compound & space group & case & functional & remark & top optical phonon [cm-1] & measured \\
\hline
rhombohedral Pb4SrTe5 & R-3m, rhombohedral & - & PET-MAD-S 1.6 (machine-learned potential) & without LO-TO splitting & 146 & - \\
tetragonal FrMnP & P4/nmm, tetragonal & - & PBEsol & without LO-TO splitting & 326 & - \\
tetragonal MnFe5Al4 & P4/mmm, tetragonal & - & MACE-MPA-0 (machine-learned potential) & without LO-TO splitting & 304 & - \\
Ti4Mn3Ru & Pmmm & - & MACE-MPA-0 (machine-learned potential) & without LO-TO splitting & 272 & - \\
Pb3HgS4 & P-43m & - & optB88-vdW & without LO-TO splitting & 241 & - \\
orthorhombic Ti5Co & Cmmm, orthorhombic & - & PET-OMat-S (machine-learned potential) & without LO-TO splitting & 265 & - \\
CsLiOsO4 & I-4 & - & MACE-MPA-0 (machine-learned potential) & without LO-TO splitting & 868 & - \\
trigonal SrCd2As2 & P-3m1, trigonal & +1.6% axial strain in the [0001] direction & PBEsol+D3 & without LO-TO splitting & 177 & - \\
rhombohedral TbInS2 & R-3m, rhombohedral & - & MACE-MPA-0 (machine-learned potential) & without LO-TO splitting & 260 & - \\
orthorhombic Li2SnS2Se & Cmc2_1, orthorhombic & - & PBEsol & without LO-TO splitting & 388 & - \\
Ga7NAs6 & R3m & - & PET-OMat-S (machine-learned potential) & without LO-TO splitting & 549 & - \\
dolomite CaMgC2O6 & R-3, rhombohedral & -0.8% axial strain in the [11-20] direction & r2SCAN & without LO-TO splitting & 1456 & unstrained CaMgC2O6 (R-3): highest zone-centre phonon = 1441 cm⁻¹ (295 K, Raman) \\